Computed values

| crystal | space group | case | theory | remark | result | experiment |
|---|---|---|---|---|---|---|
| Cd3Mg3STe5 | P3m1, no. 156 | In_Cd (next to 3 S and 1 Te), substituted fraction x = 1/12 | HSE06 hybrid DFT | doubtful | theoretical largest spacing between adjacent energy levels near the Fermi level 0.406 eV; net spin magnetization integrated over the cell 0.500 Bohr magnetons; largest local magnetic moment (spin contribution) 0.151 Bohr magnetons | - |
| β-AuTi3 | - | - | vdW-DF2 | - | DOS within ~0.4 eV of EF 1.295 states/eV per atom | - |
| AgIrMoW | - | (001)-oriented slab, ≈10-Å-thick layer, indices in the ordered crystal's lattice basis | DFT (PBEsol) | - | electron work function 4.33 eV | - |
| TiHfGe4 | Amm2, no. 38 | (010) face, d_slab = 5.6 Å | AM05 | - | DOS within ~0.2 eV of EF 0.696 states/eV per atom | - |
| NiCoB | Fdd2, no. 43 | (010) face, d_slab = 4.6 Å | HSEsol | doubtful | electron work function 5.32 eV | - |
| Al6RuSi2 | P-62m, no. 189 | - | HISS | - | DOS within ~0.2 eV of EF 0.221 states/eV per atom | - |
| CuSiAsS | R3m, no. 160 | (11-20) face, d_slab = 3.8 Å | HISS | doubtful: it includes the strain energy of another functional's geometry | specific surface energy 0.54 J/m^2 | - |
| ZrTi3Pd12 | P4/mmm | neutral Zr-on-Pd antisite (site 1 of 5), 32-atom cell | HSE06 hybrid DFT | - | DOS within ~0.4 eV of EF 0.291 states/eV per atom | - |
| CuSrGe | P63/mmc, no. 194 | (11-20) face, d_slab = 8.3 Å | r²SCAN+SOC | - | theoretical band gap Eg 0.00 eV | - |
| PdScSi | - | (11-20)-oriented slab, about 11 Å thick, orientation given in the ordered crystal's axes, with nickel in place of the outermost palladium | HSE06 hybrid DFT | - | electron work function 4.17 eV | - |
| Sn3IrLa | - | (100)-oriented slab, about 10 Å thick, orientation given in the ordered crystal's axes, with cadmium in place of the outermost tin | DFT (PBEsol) | - | mean NN distance 2.736 angstrom; vertical distance between the top and bottom atoms 8.407 angstrom; substituent–host nearest-neighbor distance in the film 2.660 angstrom | - |
| AgFeKF6 | C2, no. 5 | (100) face, d_slab = 5.9 Å | optB88-vdW | - | ionization potential 7.13 eV | - |
| V2Al3 | C2/m | - | HSE06 hybrid DFT | doubtful: the average over energy may be far from the value at the Fermi level itself, and can even change the other way | DOS within ~0.4 eV of EF 0.242 states/eV per atom | - |
| CuBi2O4 | I4/mmm, no. 139 | (100) face, d_slab = 3.9 Å | HSE06 hybrid DFT | - | electron work function 4.72 eV | CuBi2O4 (P4/ncc): work function 5.79 eV (film, UPS secondary-electron cutoff) |
| Sn3SiGe | Imma, no. 74 | - | DFT (PBEsol) | - | Vickers hardness predicted by an empirical model 4.079 GPa; longitudinal acoustic velocity (polycrystalline average) 4.104 km s⁻¹; vt (polycrystal) 2.273 km s⁻¹; elastic Debye temperature θD 245.3 K | - |
| SnPb4SSe4 | C2/m, no. 12 | (010) face, d_slab = 4.3 Å | HISS | - | theoretical band gap Eg 2.14 eV | - |
| HRhS2 | Pmn21, no. 31 | ultrathin sheet, 1L | DFT-LDA | - | ionization potential 5.50 eV | - |
| Nb6FeSn2 | P31m | Ga substituting for Sn, 1 in 6 | PBEsol+DMFT | - | largest local d moment surviving at long times in the paramagnet 0.183 Bohr magnetons; instantaneous d-shell moment (maximum over sites) 1.790 Bohr magnetons | - |
| GaCu7Si2 | I4/mmm, no. 139 | (100) face, d_slab = 7.9 Å | BEEF-vdW | - | DOS within ~0.2 eV of EF 0.344 states/eV per atom | - |
| Sb2SeTe2 | P-1, no. 2 | - | MACE-MPA-0+D3(BJ) (machine-learned potential) | - | minimum optical phonon frequency ω_min at the Γ point (imaginary modes negative) 37.57 1/cm | - |
| anatase-type TaNO | - | - | DFT (PBEsol) | - | average volume per atom 13.0 Å^3/atom | TaNO (P21/c): volume 10.76 Å³/atom (diffraction) |
| Fe4CoAl2 | R-3m | (0001) surface, 17.3 Å film | SevenNet-0 (machine-learned potential) | - | specific surface energy 2.67 J/m^2 | - |
| Ga3InP4 | Amm2, no. 38 | Zn_In, substituted fraction x = 1/4 | DFT (PBEsol) | - | theoretical largest spacing between adjacent energy levels near the Fermi level 1.075 eV; theoretical HOMO-LUMO gap 0.000 eV | - |
| MgLa2Si2 | P4/mbm | - | AM05 | - | DOS within ~0.4 eV of EF 0.453 states/eV per atom | - |